At the r²SCAN level, monoclinic LaCoO(BO3) (#6) shows a largest local moment of 2.38 Bohr magnetons, a μ0M of 0.00 T, a magnitude of the spin polarisation of the Fermi-level density of states of 0.0 % and an energy change from FM to the most stable non-FM ordering of -15 meV per magnetic atom.

At the r²SCAN level, tetragonal LiYMn2Si2 (#99) shows a ρ_calc of 3.97 g/cm3, a formation energy with respect to competing phases of 87 meV per atom, a cohesive energy of the solid of 4.03 eV/atom and an electronic DOS g(EF) of 0.16 per eV per atom.

According to r²SCAN, tetragonal MnFe6PtN2 (#139) has a net magnetization of 2.07 Bohr magnetons per atom.

According to GGA-PBE, tetragonal RaFe2AsP (#107) has a largest local moment of 0.69 Bohr magnetons, a μ0M of 0.00 T, a magnitude of the spin polarisation of the Fermi-level density of states of 0.0 % and an energy change from FM to the most stable non-FM ordering of -4 meV per magnetic atom.

At the PBEsol+DMFT at 600 K with a fixed double counting level, tetragonal MnNiZn (#107) (double counting: fixed, kelvin: 600) shows a percentage of magnetic-ion-derived states at the poorer edge of the DMFT gap Eg, reported as 0 if Eg is zero or set by a wide band of 0.0 %.

At the r²SCAN, of the electrons alone level, tetragonal BaMgGeO4 (#82) shows a refractive index of 1.707 and a birefringence Δn of 0.005.

Measurements on La2Mn2O3Se2 (I4/mmm) find a Néel temperature of 168.1 K (by neutron diffraction, on a powder). At the r²SCAN fit to orders, Monte Carlo level, La2Mn2O3Se2 (I4/mmm) (transition: Néel) shows a Néel point from a spin-model fit to magnetic orders of 157 K.

According to r²SCAN, Heusler Co2MnSb (#225) has a formation energy from the elements of -0.17 eV/atom.

According to r²SCAN+U, rhombohedral Cr3WO6 (#148) has a formation energy from the elements of -2.17 eV/atom.

At the HSE level, Ba2MgO2Cl2 (I4/mmm) shows a calculated direct band gap of 4.98 eV.

At the r²SCAN level, cubic TaRe (#221) shows a net magnetization of 0.00 Bohr magnetons per atom.

According to r²SCAN, rhombohedral CaZn(CO3)2 (#148) has a formation energy from the elements of -2.00 eV/atom.

According to r²SCAN+rVV10, YMnAsO (P4/nmm) has a calculated direct band gap of 0.91 eV.

According to r²SCAN, tetragonal NaMn2GaO4 (#82) has a formation energy from the elements of -1.94 eV/atom.

According to r²SCAN disordered spins, mean field, tetragonal Mg2NiCo2Se5 (#115) (transition: Néel) has a molecular-field Néel point from a spin-disorder calculation of 37 K.

According to r²SCAN+U, monoclinic Mn4NCl5 (#15) has a V/N of 19.7 A^3/atom.

At the r²SCAN+U level, rhombohedral CrMoO3 (#148) shows a net magnetization of 0.00 Bohr magnetons per atom.

Experiment gives FeF2 (P42/mnm) a formation enthalpy of -711.3 kJ/mol (298 K). According to r²SCAN+U, rutile FeF2 (P42/mnm) has a formation energy from the elements of -2.54 eV/atom.

At the r²SCAN level, cubic MnBe (#221) shows a ρ_calc of 5.24 g/cm3, a formation energy with respect to competing phases of 39 meV per atom, a cohesive energy of the solid of 3.65 eV/atom and an electronic DOS g(EF) of 0.31 per eV per atom.

According to mBJ, tetragonal CsSrAs (#129) has a calculated offset of the smallest direct gap above Eg from the modified Becke–Johnson (mBJ) potential of 0.14 eV.

According to r²SCAN, KLi2F3 (Immm) has a formation energy from the elements of -3.08 eV/atom.

At the r²SCAN level, Sr2TcO4 (I4/mmm) shows a V/N of 13.9 A^3/atom.

At the HSE level, cubic MnCl (manganese monochloride) (#221) shows an Eg^HSE06 of 0.08 eV.

According to r²SCAN, Co2TaAl (Fm-3m) has an ε_misfit for the best simple lattice match to Ge(001) without symmetry breaking of 4.2 %.

Experimentally, Cr2O3 (R-3c) has a formation enthalpy of -1139.7 kJ/mol, or -2.3624 eV/atom (298 K). According to r²SCAN+U, rhombohedral Cr2O3 (chromia) (#167) has a formation energy from the elements of -2.38 eV/atom.

According to r²SCAN, MnFeCo2 (Fm-3m) has a formation energy from the elements of -0.20 eV/atom.

At the r²SCAN level, tetragonal ZnTh(BO3)2 (#118) shows a net magnetization of 0.00 Bohr magnetons per atom.

At the HSE level, rhombohedral BaZn(CO3)2 (#167) shows a calculated direct band gap of 5.93 eV.

At the HSE level, tetragonal Ca9Sb4As2O2 (#87) shows a calculated bandgap energy of 0.98 eV.

At the r²SCAN level, Ag6Mo2O7IF3 (P3m1) shows a ρ_calc of 6.29 g/cm3, a formation energy with respect to competing phases of -6 meV per atom and a cohesive energy of the solid of 4.10 eV/atom.

According to r²SCAN, hexagonal Sc2CBr (#194) (partner: Mg(0001)) has a r2SCAN work of adhesion to Mg(0001) of 1.78 J m-2.

As measured, EuFe2As2 (Fmmm) has a saturation moment per atom of 1.4 μB (in a saturating field, along c, 2 K, SQUID magnetometry). At the r²SCAN level, tetragonal EuFe2As2 (europium iron arsenide) (#139) shows a net magnetization of 0.00 Bohr magnetons per atom.